First-principles data

1. Ti3Au (space group P4/mmm, tetragonal), (001) plane strained biaxially by +1%: hybrid DFT (HSE06) (remark: without LO-TO splitting) ω_max(Γ) 263 1/cm
2. Na2GeBr4 (space group Cmmm, orthorhombic): DFT (PBEsol) (remark: without LO-TO splitting) ω_max(Γ) 198 1/cm
3. Ag2SnSb (space group R-3m, rhombohedral): DFT (r2SCAN) (remark: doubtful: it relaxed to a cell whose proportions differ from the given one's by over 8%; without LO-TO splitting) ω_max(Γ) 121 1/cm
4. HfNbCN (space group Pmma, orthorhombic): DFT (PBEsol) (remark: without LO-TO splitting) ω_max(Γ) 746 1/cm
5. MgCd4Se5 (space group R3m, rhombohedral), (0001) plane strained biaxially by +1.2%: DFT (r2SCAN) (remark: without LO-TO splitting) ω_max(Γ) 297 1/cm
6. NaCl-type strontia, -2.4% strain applied along the [111] axis: r2SCAN+D4 (remark: without LO-TO splitting) ω_max(Γ) 224 1/cm; vs expt.: unstrained SrO (Fm-3m): highest zone-centre phonon 227 cm⁻¹ (infrared dielectric response)
7. BeZnGe2N4 (space group I-4, tetragonal), pressure: 1.5 GPa: DFT (PBEsol) (remark: without LO-TO splitting) ω_max(Γ) 753 1/cm
8. MgCdO2 (space group I-42d, tetragonal): DFT-LDA (remark: without LO-TO splitting) ω_max(Γ) 562 1/cm
9. BaCaS2 (space group R-3m, rhombohedral), +1.6% (0001) biaxial strain, out-of-plane dimension fixed: DFT (r2SCAN) (remark: without LO-TO splitting) ω_max(Γ) 240 1/cm
10. Rb4Sr4AsPBi2 (space group I4mm, tetragonal): DFT (r2SCAN) (remark: without LO-TO splitting) ω_max(Γ) 189 1/cm
11. CaLaRu2Sn2 (space group P4mm, tetragonal): HSE12s (remark: without LO-TO splitting) ω_max(Γ) 226 1/cm
12. La3LuO6 (space group P3m1), +3.6% uniaxial strain along [0001], other dimensions held: DFT (r2SCAN) (remark: without LO-TO splitting) ω_max(Γ) 532 1/cm